DFT results

LuLiO2 in R-3m | DFT-PBEsol | static dielectric constant: 29.5
Ba2SnTiO6 in P4/mmm, at 8 GPa | DFT-PBE | lattice constant a: 4.052 Å | lattice constant c: 8.068 Å | density: 6.734 g/cm³ | mean distance to the nearest neighbour: 2.159 Å | shortest distance from O to its first shell of neighbours: 1.942 Å | longest distance from O to its first shell of neighbours: 2.092 Å
Pb6SeTe5 in C2/m, biaxially strained by +2.4% in the (100) plane | DFT-PBE | longest distance from Te to its first shell of neighbours: 3.346 Å
Ge3SiO8 in C2, +1.6% biaxial strain in the (010) plane | DFT (LDA) | mean electron effective mass: 0.52 m_e
Ga2InSbAs2 in P3m1 | SevenNet-l3i5 (machine-learned potential) | lowest optical phonon at the zone centre (negative if imaginary): 42.56 cm⁻¹
PbRbCsCl6 in F-43m | DFT (LDA) | lowest optical phonon at the zone centre (negative if imaginary): 41.86 cm⁻¹
InCuAuLi in F-43m | PET-OMat-S (machine-learned potential) | formation energy: -0.29 eV/atom
SrAs2O6 in P-31m | GLLB-SC | calculated smallest direct gap: 6.675 eV
CuZr2 in C2/m, -3.6% biaxial strain in the (010) plane | PET-OMAD-S (machine-learned potential) | volume: 18.3 Å³/atom; vs observed: unstrained CuZr2 (I4/mmm): volume = 19.33 Å³/atom (diffraction)
hcp metallic lithium, biaxially strained by +2.4% in the (11-20) plane | DFT-PBEsol | density of states within about 0.2 eV of the Fermi level: 0.495 states/eV per atom | mean Fermi velocity: 7.919 10⁵ m/s | energy relative to the unstrained cell: 1.855 meV/atom | mean in-plane stress, positive in tension: 0.572 GPa
Pb2HfTiO6 in P4mm | LAK (remark: doubtful) | mean electron effective mass: 1.16 m_e
In4P3N in P-43m, +1.6% (001) biaxial strain, out-of-plane dimension fixed | GFN1-xTB (tight binding) | energy relative to the unstrained cell: 5.502 meV/atom | mean in-plane stress, positive in tension: 2.189 GPa
MoSSe in P-6m2, -2.25% biaxial strain in the (0001) plane, other dimensions held | DFT (LDA) | calculated smallest direct gap: 1.286 eV
VTiTe4, isolated sheet | DFT-PBE (remark: doubtful: it includes the strain energy of another functional's geometry) | formation energy: -0.48 eV/atom
FeRbF3 in Pm-3m | DFT (LDA) (remark: not the ground state) | net magnetic moment: 0.00 μB/atom; vs observed: FeRbF3 (phase not stated): saturation moment per atom = 0.103 μB (1.46 K, weak spontaneous moment)
gadolinium orthogallate in R3c | SevenNet-l3i5 (machine-learned potential) (remark: without LO-TO splitting) | highest zone-center phonon frequency: 644 cm-1